We ran DFT (r2SCAN) on β-MoGe2 and found that its mass density is 8.87 g/cm^3, its decomposition energy (negative if stable) is 47 meV per atom, its cohesive energy of the solid is 4.55 eV/atom and its N(E_F) is 0.12 per eV per atom. As measured, it has a density of 8.91 g/cm³ (β, MoSi2 type, X-ray). We ran Boltzmann equation in r2SCAN on trigonal Sc2TeO6 [P321, #150] and found that its r2SCAN BTE coherent share of κ_lat at room temperature is 7.38 %, its κ_ph anisotropy ratio (max/min, 300 K, r2SCAN-BTE) is 1.14, its lowest directional κ_L at room temperature (r2SCAN, phonon BTE) is 6.92 W m⁻¹ K⁻¹, its mean ratio of phonon line width to phonon frequency at room temperature (DFT-BTE, r2SCAN) is 1.31 %, its average κ_L at room temperature (BTE, r2SCAN) is 7.24 W m⁻¹ K⁻¹ and its average lattice thermal conductivity at room temperature for a grain size of 20 nm (r2SCAN) is 2.58 W m⁻¹ K⁻¹. We ran DD-r2SCANH with spin-orbit coupling on AgZn2GaS4 [I-42m] and found that its DD-r2SCANH minimum direct gap minus fundamental gap is 0.00 eV. We ran r2SCAN+rVV10 on tetragonal Cu3SiTe4 [I-42m, #121] and found that its plasma frequency anisotropy ω_p,mid/ω_p,max along the principal axes is 1, its solar absorptivity of a planar surface is 66 % and its −ε_1/ε_2 at 250 nm is 0.00. We ran r2SCAN+rVV10 on rhombohedral CdAlAsSe [R3m, #160] and found that its bulk elastic modulus is 65 GPa. We ran DFT (r2SCAN) on Zr3ZnO [Cmcm] and found that its r2SCAN square-wire resistivity ρ (w = 8 nm, T = 300 K, any SOC correction included) is 34.0 micro-ohm cm, its Drude relaxation time at room temperature (r2SCAN, with any spin-orbit correction) is 7.3 fs, its electrical resistivity due to phonon scattering at 77 K in the Ziman approximation, using r2SCAN with any correction for spin-orbit interaction is 8.40 micro-ohm cm, its unscreened plasma frequency (r2SCAN, spin-orbit corrected where applicable) is 3.47 eV, its temperature coefficient of the phonon-limited resistivity at room temperature (r2SCAN, with any spin-orbit correction) is 0.367 % per K and its ρ_max/ρ_min over directions (r2SCAN, SOC-corrected where applicable) is 5.59. When tetragonal Pb3Ti2O7 [I4/mmm, #139] is calculated with hybrid DFT (HSE06), the computed smallest direct gap is 3.10 eV. We ran r2SCAN+rVV10 on a (001)-oriented orthorhombic ordered SrHf0.25Ti0.75O3 surface [Cmmm, #65] and found that its surface energy is 1.39 J m-2. We ran DFT (r2SCAN) on rhombohedral Zn2Sc2O5 [R3m, #160] and found that its κ_L along a at room temperature (BTE, r2SCAN) is 11.92 W m⁻¹ K⁻¹, its r2SCAN lattice thermal conductivity κ_L in the b direction at room temperature from the phonon Boltzmann equation is 11.92 W m⁻¹ K⁻¹, its lattice contribution to the c-axis thermal conductivity at room temperature from Boltzmann transport theory at the r2SCAN level is 8.14 W m⁻¹ K⁻¹, its MFP below which phonons contribute 50% of κ_lat at room temperature (r²SCAN, BTE) is 31.4 nm, its average LTC at room temperature excluding isotope scattering, from r2SCAN Boltzmann transport calculations is 10.84 W m⁻¹ K⁻¹ and its relative weight of four-phonon processes in the scattering of heat-conducting phonons at room temperature (r2SCAN Boltzmann transport) is 8.3 %. When monoclinic Sn5Se6 [C2/m, #12] is calculated with vdW-DF-cx, the mass density is 5.98 g/cm^3, the decomposition energy (negative if stable) is 24 meV per atom and the N(E_F) is 0.36 per eV per atom. When orthorhombic Cu2Al [Cmcm, #63] is calculated with DFT (r2SCAN), the mass density is 6.95 g/cm^3, the decomposition energy (negative if stable) is 6 meV per atom, the cohesive energy of the solid is 4.02 eV/atom and the N(E_F) is 0.28 per eV per atom. We ran DFT (r2SCAN) on a (20-1)-oriented monoclinic Y5HfN5 surface [C2/m, #12] and found that its surface energy is 1.15 J m-2. When tetragonal KCa2LaF8 [I4/mmm, #139] is calculated with DFT (r2SCAN), the formation enthalpy is -4.10 eV/atom. We ran DFT (r2SCAN) on monoclinic ordered ZnSnSb1.5P0.5 [C2, #5] and found that its e-ph coupling parameter for 0.1 doped holes per atom using the r²SCAN functional is 0.37, its logarithmic average phonon frequency ω_log at 0.1 holes per atom in r2SCAN is 10.8 meV, its r2SCAN superconducting transition temperature from anisotropic theory with 0.1 holes per atom is 0.3 K and its r2SCAN T_c for p-type doping of 0.1 holes per atom is 0.3 K. When orthorhombic Y5AsS4 [Immm, #71] is calculated with DFT (r2SCAN), the formation enthalpy is -2.19 eV/atom. We ran Boltzmann equation in PET-OMat, on a structure that the potential relaxed and DFT didn't on triclinic AuCrO4 [P-1, #2] (temperature: 300, grain: 20) (remark: without scattering by spins) and found that its mean lattice thermal conductivity κ_L at room temperature (BTE, machine learning potential) is 6.75 W m⁻¹ K⁻¹, its κ_L along the highest-κ_L direction (BTE, MLIP, 300 K) is 9.91 W m⁻¹ K⁻¹, its κ_L along the lowest-κ direction at room temperature (MLIP, BTE) is 2.21 W m⁻¹ K⁻¹, its lattice thermal conductivity anisotropy ratio κ_max/κ_min at room temperature (BTE, machine-learned potential) is 4.48, its isotropic average of κ_l at room temperature in the absence of isotopic disorder (MLFF-based Boltzmann transport calculation) is 6.75 W m⁻¹ K⁻¹ and its lattice thermal conductivity along the a axis at room temperature from the Boltzmann transport equation with a machine learning interatomic potential is 5.22 W m⁻¹ K⁻¹. When LiNbO2 [P63/mmc] is calculated with r2SCAN, of the electrons alone, at long wavelengths, the birefringence δ is 1.344 and the real part of the refractive index is 2.874. We ran DFT (r2SCAN) on orthorhombic Ba2CuS3 [Cmcm, #63] and found that its volume is 27.8 Å3/atom. We ran DFT (r2SCAN) on monoclinic ZrSi2O6 [C2/c, #15] and found that its LTC in the direction of easiest heat flow at 600 K from the phonon Boltzmann equation at the r2SCAN level is 5.98 W m⁻¹ K⁻¹. When NiSnCl6 [P-31c] is calculated with hybrid DFT (HSE06), the computed E_gap is 4.11 eV. When Ta2B [I4/m] (no spin) is calculated with DFT (r2SCAN), the volume is 13.6 Å3/atom. In the lab, Ta2B (I4/mcm) shows a volume of 13.56 Å³/atom (diffraction). We ran DFT (r2SCAN) on monoclinic Ho3Tm2S6 [C2/m, #12] (remark: 4f moments left out) and found that its net spin moment is 0.00 μB per atom. We ran r2SCAN+rVV10 on tetragonal RbNi4As3 [P4/mmm, #123] and found that its volume is 17.7 Å3/atom. When a (111)-oriented tetragonal ZnAl2GeN4 surface [I-42m, #121] is calculated with r2SCAN+rVV10 (remark: may be polar), the surface energy is 2.91 J m-2. We ran r2SCAN+rVV10 on rhombohedral Rb4MgF6 [R-3c, #167] and found that its volume is 18.3 Å3/atom. We ran r2SCAN, averaged at 300 K, over all directions on orthorhombic Lu2Te3 [Fddd, #70] and found that its average hole effective mass is 0.47 m₀. When tetragonal BaZnPF [P4/nmm, #129] is calculated with Boltzmann equation in r2SCAN, the r2SCAN BTE coherent share of κ_lat at room temperature is 3.00 %, the κ_ph anisotropy ratio (max/min, 300 K, r2SCAN-BTE) is 1.41, the lowest directional κ_L at room temperature (r2SCAN, phonon BTE) is 3.77 W m⁻¹ K⁻¹, the mean ratio of phonon line width to phonon frequency at room temperature (DFT-BTE, r2SCAN) is 2.50 %, the average κ_L at room temperature (BTE, r2SCAN) is 4.81 W m⁻¹ K⁻¹ and the average lattice thermal conductivity at room temperature for a grain size of 20 nm (r2SCAN) is 2.09 W m⁻¹ K⁻¹. We ran DFT (r2SCAN) on a (001)-oriented monoclinic Mg8In surface [C2/m, #12] and found that its E_vac − E_F is 3.78 eV. When trigonal Ge2Te3 [P-31m, #162] is calculated with Boltzmann equation in r2SCAN+rVV10, the r2SCAN BTE coherent share of κ_lat at room temperature is 6.00 % and the mode-averaged phonon linewidth normalized by frequency at room temperature in r2SCAN with van der Waals corrections is 2.5 %. We ran DFT (r2SCAN) on the (131) surface of Sr5CaO6 [C2/m] and found that its ionization energy (IE) calculated with a semilocal XC functional is 4.02 eV and its semilocal EA is 0.19 eV. We ran full matrix elements in PBEsol, on HSE06's bands on cubic CaTiF6 [Fm-3m, #225] and found that its full-matrix-element hole mobility is 0.6 cm²/(V s). When orthorhombic Cu3Cr4Se8 [Imm2, #44] is calculated with DFT (r2SCAN), the mean interband contribution to Im ε between 800 and 2500 nm is 7.8, the average C_abs/V of a small sphere in water (λ = 700–1350 nm) is 4.08 μm² per μm³ and the average C_abs/V of a small sphere in water (λ = 400–700 nm) is 12.7 μm² per μm³.